InGa3Se4 [P3m1] by PBE+D3(BJ) -> bulk modulus 30 GPa
tetragonal HfZr2Fe [P4/mmm] by PET-OMat-S (machine-learned potential) -> bulk modulus 104 GPa
KBr [Fm-3m], on the lattice of KI by SevenNet-0+D3(BJ) (machine-learned potential) -> bulk modulus 5 GPa [expt.: unstrained KBr (NaCl structure, Fm-3m): bulk modulus 14.8 GPa (298 K, adiabatic)]
orthorhombic NaLaRu2O6 [Imm2] by MACE-MPA-0 (machine-learned potential) -> bulk modulus 166 GPa
wurtzite ZnS [P63mc] by PET-MAD-S 1.6 (machine-learned potential) -> bulk modulus 75 GPa [expt.: bulk modulus 80 GPa (energy-dispersive x-ray diffraction in a diamond anvil cell)]
rhombohedral Bi2RuFeO6 [R3] by SevenNet-l3i5 (machine-learned potential) -> bulk modulus 105 GPa
rutile MnF2 by DFT-PBE -> bulk modulus 84 GPa [expt.: bulk modulus 89 GPa (rutile, ultrasonic)]
tetragonal InGa3Al2P6 [P-4m2] by GFN1-xTB (tight binding) -> bulk modulus 72 GPa
trigonal BaSr2Hf3O9 [P-3m1] by SevenNet-l3i5 (machine-learned potential) -> bulk modulus 162 GPa
tetragonal NiAgCu2 [P4/mmm] by EAM (force field) -> bulk modulus 112 GPa
monoclinic Zr2TiTaSi8 [P2] by MACE-MPA-0 (machine-learned potential) -> bulk modulus 163 GPa
trigonal CdZn5S3Te3 [P3m1] by Stillinger-Weber (force field) -> bulk modulus 88 GPa
hexagonal ZrMoS4 [P-6m2] by PBE+D3(BJ) -> bulk modulus 52 GPa
cubic Ni [Fm-3m] by DFT (LDA) -> bulk modulus 254 GPa [expt.: bulk modulus 190 GPa (adiabatic)]
trigonal TiTa2MoCo8 [P3m1] by MACE-MPA-0 (machine-learned potential) -> bulk modulus 200 GPa
monoclinic NbVNi6 [C2/m] by MACE-MPA-0 (machine-learned potential) -> bulk modulus 214 GPa